{"formula": "monoclinic Hf2TiS6", "sg": "C2/m", "case": "nanosheet, layer count 1", "xc": "HSE06", "ionization energy [eV]": 6.73}
{"formula": "monoclinic Fe3Ni5", "sg": "P2/m", "xc": "EAM (force field)", "bulk modulus [GPa]": 151}
{"formula": "hexagonal AgAl", "sg": "P-6m2", "xc": "PBEsol", "volume [Å³/atom]": 16.2, "lab value": "AgAl (R-3m): volume = 17.18 Å³/atom (diffraction)"}
{"formula": "(110) W surface", "case": "slab thickness = 6.7 Å", "xc": "PBEsol", "work function [eV]": 4.93, "lab value": "work function = 5.14 eV (single crystal, (110) face, 298 K)"}
{"formula": "orthorhombic K2ReI3Cl3", "sg": "Fmm2", "xc": "HSE06", "remark": "doubtful: it includes the strain energy of another functional's geometry", "energy of mixing from K2ReI6 and K2ReCl6 in the Fm-3m structure [meV/atom]": 18.26}
{"formula": "trigonal ordered Mo0.5W0.5S1.5Se0.5", "sg": "P3m1", "xc": "PBE+D3(BJ)", "lattice constant a [Å]": 3.181, "lattice constant c [Å]": 24.50}
{"formula": "cubic ordered AgBr0.25Cl0.75", "sg": "Pm-3m", "xc": "PBE", "static permittivity": 18.0}
{"formula": "(100) tetragonal YSc2InN4 surface", "sg": "I-4m2", "case": "slab thickness = 4.6 Å", "xc": "PET-OMAD-S (machine-learned potential)", "surface energy [J/m2]": 0.98}